## PdTa (P4/mmm)
PBEsol results
minimum optical phonon frequency ω$_{min}$ at the Γ point (imaginary modes negative): 130.2 1/cm
phonon contribution to the basal-plane electrical resistivity at 300 K: 13.83 μΩ·cm
phonon-limited resistivity along the c axis at 300 K: 12.00 μΩ·cm
electron-phonon interaction constant lambda: 0.479
electron mean free path (EMFP) at 300 K: 6.065 nm

## AgAlTe2 (I-42d)
PBEsol results
cell volume per atom: 30 Å³/atom
observed: volume 29.31 Å³/atom (diffraction)

## AuAg$_{2}$Pd$_{9}$ (P-3m1)
HSE06 results
cell volume per atom: 16 Å³/atom

## Zr5Cr (P4/mmm)
r2SCAN results
N(E) within ~0.2 eV of E$_{F}$: 1.238 states/eV per atom
spin polarization near E$_{F}$: -18.15 %
highest spin moment of any atom: 2.895 μB

## AlCo$_{4}$Nb (F-43m), -1.5% uniaxial strain parallel to [001]
r2SCAN results
theoretical density: 8.327 g/cm^3
mean nearest-neighbour distance: 2.426 Å
shortest center-to-vertex distance in the Co coordination polyhedron: 2.290 Å
longest Co–neighbour distance in the first coordination sphere: 2.357 Å
mean lateral strain ε$_{lat}$: 0.530 %

## RbAuSe2O8 (P-1)
LDA results
ΔH$_{f}$: -1.0 eV atom⁻¹

## orthorhombic tridymite (SiO2) (C2221)
PBEsol results
remark: without LO-TO splitting
highest-frequency Γ mode without LO–TO splitting: 1234 1/cm
observed: SiO2 (P42/mnm): highest zone-centre phonon 966.2 cm⁻¹ (Raman)

## WMo4 (R-3m)
PBEsol results
calculated bandgap energy: 0.0 eV

## Sn$_{2}$AsS (R-3m)
WC results
calculated bandgap energy: 0.0 eV

## GaS (R3m)
r2SCAN+rVV10 results
calculated minimum direct band gap: 2.225 eV
observed: GaS (P63/mmc): smallest direct gap 2.92 eV (modulated reflectance at room temperature)

## Cu$_{2}$PdCoN (P4/mmm), (001) in-plane biaxial strain of -3%
r2SCAN results
remark: doubtful: the cells may be in different spin or electronic states, so their differences needn't come from the stated change
strain perpendicular to the (001) plane: 3.213 %

## wurtzite InP (P6$_{3}$mc)
GFN1-xTB (tight binding) results
cell volume per atom: 27 Å³/atom
observed: InP (F-43m): volume 25.27 Å³/atom (diffraction)

## Ag$_{2}$RbCsSe$_{2}$ (P4mm)
PET-MAD-S 1.6 (machine-learned potential) results
ΔH$_{f}$: -0.8 eV atom⁻¹

## hexagonal GeSb$_{4}$Te$_{7}$ (P-3m1)
rVV10 results
remark: without LO-TO splitting
highest-frequency Γ mode without LO–TO splitting: 159 1/cm

## Sc3Sn (P63/mmc)
PBEsol results
ΔH$_{f}$: -0.5 eV atom⁻¹

## InLu$_{3}$S$_{6}$ (R3)
SevenNet-0 (machine-learned potential) results
bulk elastic modulus: 75 GPa

## Ru$_{3}$Ge$_{2}$ (P-3m1)
PET-MAD-S 1.6 (machine-learned potential) results
minimum optical phonon frequency ω$_{min}$ at the Γ point (imaginary modes negative): 109.7 1/cm

## Hg2CdSeTe2 (Cm)
HSEsol results
calculated bandgap energy: 0.2 eV

## ZnCd$_{2}$O$_{3}$ (Cc), under 10 GPa pressure
r2SCAN+D4 results
calculated bandgap energy: 0.4 eV

## Zn$_{2}$Pt$_{2}$AgLa (Cccm)
PET-OMAD-S (machine-learned potential) results
bulk elastic modulus: 126 GPa

## YHBr$_{2}$ (P6$_{3}$/mmc)
HSE06+D3(BJ) results
calculated bandgap energy: 4.5 eV

## PbZnAs$_{2}$ (I-42d), under 2 GPa pressure
HSE06 results
cell volume per atom: 26 Å³/atom

## ZrMg2Ga (I4/mmm)
WC results
N(E) within ~0.2 eV of E$_{F}$: 0.982 states/eV per atom
mean Fermi speed: 3.243 10⁵ m/s

## Sn2As2Te5 (P-3m1), +2% biaxial strain in the (0001) plane, other dimensions held
rVV10 results
minimum optical phonon frequency ω$_{min}$ at the Γ point (imaginary modes negative): -56.29 1/cm

## Al$_{2}$S$_{2}$Se (I4$_{1}$md)
HSE06 results
bulk elastic modulus: 31 GPa

## WPbBaO$_{6}$ (P312), under 4 GPa pressure
HISS results
calculated minimum direct band gap: 3.380 eV

## BSi$_{2}$As (I-42d), (001) in-plane biaxial strain of +1.5%
HSE06 results
calculated bandgap energy: 0.6 eV

## B2 RhMn, +2.4% (110) biaxial strain, out-of-plane dimension fixed
PBEsol+SOC results
magnetization M: 2.1 μ_B/atom

## YInSc2Al2N6 (Cm)
HSE06 results
ΔH$_{f}$: -1.2 eV atom⁻¹

## CdLaAuGa (F-43m)
PBEsol results
bulk elastic modulus: 78 GPa

## BaNiO3 (P63mc, hexagonal)
HSE06 results
calculated minimum direct band gap: 3.281 eV

## InAu (P6$_{3}$/mmc)
r2SCAN results
cell volume per atom: 22 Å³/atom